Formula & Symmetry & Functional & Volume [Å³ per atom] & measured \\
\hline
NbTiCP & P4/mmm & MACE-MPA-0 (machine-learned potential) & 12.8 & - \\
vacancy-ordered double perovskite TiCs$_2$Cl$_6$ & - & PET-OMAD-S (machine-learned potential) & 29.4 & volume = 29.64 Å³/atom (diffraction) \\
Ag$_2$SrGe$_2$ & I4/mmm & PET-OMAD-S (machine-learned potential) & 20.8 & volume = 21.49 Å³/atom (diffraction) \\
Y2C & R-3m & PET-OMat-S (machine-learned potential) & 22.9 & volume = 22.71 Å³/atom (diffraction) \\